Computed values

| Compound | Space group | Case | experimental value | Functional | Remark | Result |
|---|---|---|---|---|---|---|
| cubic perovskite SrFeO3 | - | - | ordered moment 2.96 μB (cubic perovskite, single crystal, for Fe, 2 K, single-crystal neutron diffraction) | LDA+SOC | - | density of states within about 0.2 eV of the Fermi level 0.244 states/eV per atom; largest spin moment on one atom 2.722 μB; largest orbital moment on one atom, in size 0.021 μB |
| FeMn4 | No. 87 | - | - | SevenNet-0 (machine-learned potential) | not the ground state | shear modulus (Hill average) 74.28 GPa; Young's modulus (Hill average) 202.9 GPa; elastic constant C11 327.4 GPa; elastic constant C12 188.0 GPa; elastic constant C13 236.9 GPa; elastic constant C33 287.3 GPa |
| AlSCl | No. 2 | - | - | MACE-MPA-0+D3(BJ) (machine-learned potential) | - | volume 25.0 Å³/atom |
| rhombohedral WS2 | - | +1.5% shear strain between [1-100] and [11-20] | unstrained WS2 (3R, R3m): optical gap 2.07 eV | MS0 | - | calculated band gap 1.21 eV |